Within HSE06+D3, Se in P3$_2$21 is found to have an atomic volume of 31.1 Å^3/atom. As measured, Se (P21/c) has a volume of 29.25 Å³/atom (150 K, diffraction).
CdGeO$_3$ ilmenite in R$\bar{3}$ was studied in DD-RSH-CAM, where its calculated E$_g$^dir equals 4.812 eV.
HfNiP in P$\bar{6}$m2 ((0001)-plane biaxial strain: +2.4%) was studied in DFT (r2SCAN), where its lowest optical-branch frequency at the BZ center (negative for an imaginary mode) equals 125.6 cm-1.
Within DFT (PBEsol), Mg$_3$ZnO$_2$S$_2$ in Pmm2 is found to have a highest phonon frequency at q = 0 for the cell used in the calculation of 603.8 cm-1.
Within r2SCAN+rVV10, V$_2$MoCr in Immm is found to have an atomic volume of 13.1 Å^3/atom.
Cs₃KRb₂Au₃I₃ in Cm was studied in MS-B86bl (remark: doubtful), where its m$_h$* (harmonic average over directions) equals 8.248 m0.
Within DFT (PBEsol), KC in P$\bar{6}$2m is found to have a total (electronic + ionic) dielectric constant of 8.3.
β-GaS in P63/mmc (+1.5% uniaxial strain along [0001]) was studied in r2SCAN+D4, where its calculated E$_g$^dir equals 2.322 eV. When unstrained GaS (P63/mmc) is measured, the smallest direct gap is 3.05 eV.
Within PET-OMAD-S (machine-learned potential), In2AlGaAs2Sb2 in Pm (-3% biaxial strain in the (001) plane) is found to have a lowest optical-branch frequency at the BZ center (negative for an imaginary mode) of 35.82 cm-1.
InGa$_3$NP$_2$As in Pmm2 (+3% (001) biaxial strain, out-of-plane dimension fixed) was studied in GW (G0W0 from r2SCAN), where its calculated band-gap energy equals 0.51 eV.
SrIrGe$_3$ in I4mm was studied in N12, where its electronic density of states near the Fermi level (within about 0.2 eV) equals 0.337 states/eV per atom.
In$_4$BiSb$_2$Se in I$\bar{4}$2m ((100)-plane biaxial strain: -1%) was studied in hybrid DFT (HSE06), where its electronic density of states near the Fermi level (within about 0.2 eV) equals 0.231 states/eV per atom, its ΔE vs. the undeformed cell equals 0.986 meV/atom and its average in-plane stress (σ$_{xx}$ + σ$_{yy}$)/2 (tensile > 0) equals -0.441 GPa.
Within DFT (PBEsol), Li$_2$LaAlO$_4$ in I$\bar{4}$2m (remark: doubtful: two programs disagree under PBEsol) is found to have an effective mass of electrons of 0.86 m0.
Within DFT (PBEsol), HfSnO$_4$ in Pnc2 is found to have a ΔH$_f$ of -2.61 eV atom⁻¹.
Within r2SCAN+rVV10, BN in P6$_3$/mmc (initially NiAs-type) is found to have a calculated E$_g$^dir of 5.634 eV. Measurements on BN (hexagonal (layered), P63/mmc) find a smallest direct gap of 6.42 eV (film, 300 K, photocurrent excitation spectroscopy).
Within PBEsol+SOC, AlHI in Immm (remark: doubtful: it includes the strain energy of another functional's geometry) is found to have a ΔH$_f$ of -0.03 eV atom⁻¹.